{"formula": "Nb2Sr2O7", "sg": "C2/m, monoclinic", "xc": "r2SCAN", "mean bond length between the Sr site and its 6 nearest neighbours [Å]": 2.489}
{"formula": "SrCa3Zn2", "sg": "P4/mmm", "xc": "r2SCAN", "phonon-limited basal-plane resistivity at 300 K [μΩ-cm]": 22.81, "c-axis resistivity due to electron-phonon scattering at 300 K [μΩ-cm]": 27.10, "λ": 0.320, "electron mean free path at 300 K [nm]": 7.090}
{"formula": "AlInB2As4", "sg": "Pmm2, orthorhombic", "xc": "HLE17", "calculated minimum direct band gap [eV]": 0.408}
{"formula": "SnTeSe", "sg": "P1, triclinic", "xc": "vdW-DF3-opt2", "volume [Å³/atom]": 28.0}
{"formula": "CO2", "sg": "R-3c, rhombohedral", "case": "at 2 GPa", "xc": "r2SCAN+D3(BJ)", "remark": "doubtful", "relative change in volume ΔV/V0 [%]": -12.49}
{"formula": "FeWV2Ta2", "sg": "P4mm, tetragonal", "xc": "PBEsol", "speed of sound (shear waves, polycrystal) [km s⁻¹]": 2.336, "θD from the mean sound velocity [K]": 321.1}
{"formula": "Ca3SSe2", "sg": "P-3m1, trigonal", "case": "at 2 GPa", "xc": "PET-OMat-S+D3(BJ) (machine-learned potential)", "lattice thermal conductivity at 300 K, averaged over x, y and z [W m⁻¹ K⁻¹]": 10.94, "phonon thermal conductivity perpendicular to the c-axis at 300 K [W m⁻¹ K⁻¹]": 11.36, "lattice thermal conductivity in the c direction at 300 K [W m⁻¹ K⁻¹]": 10.10, "isotopically pure lattice thermal conductivity κ_pure at 300 K, averaged over x, y and z [W m⁻¹ K⁻¹]": 11.60}
{"formula": "CuTa2", "sg": "I4/mmm, tetragonal", "xc": "HSE12s", "calculated band gap [eV]": 0.00}
{"formula": "Ag3NaSiSe4", "sg": "P-43m, cubic", "xc": "GW (G0W0 from HSE06)", "calculated band gap [eV]": 2.10}
{"formula": "Re4S4Te3Se", "sg": "R3m, rhombohedral", "xc": "PBEsol", "density of states within about 0.4 eV of the Fermi energy [states/eV per atom]": 0.190, "VRH shear modulus G [GPa]": 47.21, "VRH-averaged elastic modulus E [GPa]": 119.4, "maximum phonon frequency at Γ (simulation cell) [cm-1]": 453.8, "mixing energy relative to ReSTe and ReSSe in the F-43m structure [meV atom⁻¹]": 9.81, "polycrystalline Poisson's ratio ν (Hill average)": 0.265}
{"formula": "Sn5S3Se2", "sg": "R-3m, rhombohedral", "case": "on the lattice of Pb5S3Se2", "xc": "WC", "calculated band gap [eV]": 0.00, "experiment": "SnS0.60Se0.40 (alloy, Pnma): band gap 1.13 eV (nanostructure, diffuse reflectance)"}
{"formula": "Rh2Pd3", "sg": "I4/mmm", "case": "on the lattice of Rh2Ni3", "xc": "SOGGA", "density of states within about 0.2 eV of the Fermi energy [states/eV per atom]": 1.250}
{"formula": "PbCsCO3F", "sg": "P-6m2, hexagonal", "xc": "SevenNet-0 (machine-learned potential)", "volume [Å³/atom]": 18.7, "experiment": "volume 18.35 Å³/atom (293 K, diffraction)"}
{"formula": "anatase TiO2", "sg": "I41/amd", "case": "+4.5% shear strain between [100] and [001]", "xc": "PET-MAD-S 1.6 (machine-learned potential)", "E(ε) − E(0) [meV atom⁻¹]": 2.941, "shear stress τ [GPa]": 1.952}
{"formula": "Zr2PtAl3", "sg": "Cmmm", "xc": "PBEsol", "density of states within about 0.2 eV of the Fermi energy [states/eV per atom]": 0.614, "VRH shear modulus G [GPa]": 67.51, "VRH-averaged elastic modulus E [GPa]": 172.8, "polycrystalline Poisson's ratio ν (Hill average)": 0.280, "vL (polycrystal) [km s⁻¹]": 5.478, "speed of sound (shear waves, polycrystal) [km s⁻¹]": 3.030}
{"formula": "bcc Mo", "case": "-0.8% biaxial strain in the (110) plane", "xc": "vdW-DF-cx", "density of states within about 0.2 eV of the Fermi energy [states/eV per atom]": 0.634, "⟨vF⟩ [10⁵ m/s]": 7.968, "Drude plasma energy ħω_p averaged over directions [eV]": 8.900, "ρ0λ averaged over transport directions [10⁻¹⁶ Ω m²]": 5.806, "E(ε) − E(0) [meV atom⁻¹]": 3.323, "average of the two in-plane principal stresses (tension taken as positive) [GPa]": -4.031, "experiment": "Mo (Im-3m): product of resistivity and mean free path 6.2 10⁻¹⁶ Ω m² (film, 295 K, by Fuchs' model, Fuchs-Sondheimer fit of resistivity against thickness); unstrained Mo (Im-3m): plasma energy 7.5 eV"}